First-principles data

With HSE03, we obtain for Ti4Ta4SiGe3 (space group Amm2) a density of states within about 0.4 eV of the Fermi level of 0.470 states/eV per atom.

Calculations on ordered CaCuSb0.25As0.75 (space group I4mm) with DFT (LDA) yield a density of states within about 0.4 eV of the Fermi level of 0.139 states/eV per atom.

Calculations on TaNb2Au6Al3 (space group Cmmm) with DFT-PBEsol yield a density of states within about 0.4 eV of the Fermi level of 0.489 states/eV per atom, a shear modulus (Hill average) of 53.69 GPa, a Young's modulus (Hill average) of 146.1 GPa, a Poisson's ratio (Hill average) of 0.360, a longitudinal speed of sound in a polycrystal of 4.227 km/s and a transverse speed of sound in a polycrystal of 1.976 km/s.

Calculations on B2 ScRu (space group Pm-3m) with revTPSS yield a density of states within about 0.4 eV of the Fermi level of 0.915 states/eV per atom.

Calculations on MoSi5C6 (space group P3m1) with GFN1-xTB (tight binding) yield a density of states within about 0.4 eV of the Fermi level of 0.263 states/eV per atom.

With r2SCAN+rVV10, we obtain for MnV2O4 (space group Fd-3m) (on the lattice of ZnV2O4) a density of states within about 0.4 eV of the Fermi level of 0.562 states/eV per atom, a spin polarisation near the Fermi level of 97.07 % and a largest spin moment on one atom of 4.074 μB. In the lab, MnV2O4 (Fd-3m) shows an ordered moment of 4.2 μB (for Mn, roughly, at 5 K, by neutron diffraction, on a powder).

With DFT-HSE06, we obtain for NiAl2 (space group Pnnm) (on the lattice of NiSi2) a density of states within about 0.4 eV of the Fermi level of 0.371 states/eV per atom and a highest zone-centre vibration of the computed cell of 471.6 cm⁻¹.

Calculations on ZrV2N3 (space group P4/mmm) with DFT-r2SCAN yield a density of states within about 0.4 eV of the Fermi level of 0.564 states/eV per atom, a spin polarisation near the Fermi level of 56.82 % and a largest spin moment on one atom of 1.731 μB.